The point defect P<sub>Se</sub> in Sb<sub>2</sub>S<sub>2</sub>Se (space group #166) (1/7 substitution) was studied in HSE06+D3(BJ), where its calculated largest energy gap near the Fermi level equals 0.842 eV and its calculated energy of the lowest unoccupied state relative to the highest occupied state equals 0.000 eV. As measured, Sb2S2Se (alloy, Pnma) has a band gap of 1.42 eV (film, optical transmission).
The neutral point defect V<sub>Cl</sub> in Ag<sub>2</sub>ZnCl<sub>4</sub> (space group #82) (35-atom host supercell) was studied in DFT-PBEsol, where its total spin moment per cell equals 0.998 μ_B and its maximum local spin moment equals 0.109 μ_B.